According to B3LYP, BaSr₂CaO₄ (space group Cmmm) ((001)-plane biaxial strain: -2.4%, cell clamped out of plane) has a calculated direct gap E_g,dir of 4.653 eV.
At the MS2 level, wurtzite zinc telluride shows a V/N of 27.9 A^3/atom. In experiments on it, the volume is 27.59 Å³/atom (diffraction).
According to GGA-PBEsol, B₄PAsSb₂ (space group R3m) (ε = +1% along [112̄0], all other strain components zero) (remark: without LO-TO splitting) has a highest-frequency Γ mode without LO–TO splitting of 754 cm⁻¹.
At the r²SCAN level, SrZrAg₂Zn₂ (space group P3̄m1) shows an E_f of -0.21 eV/atom.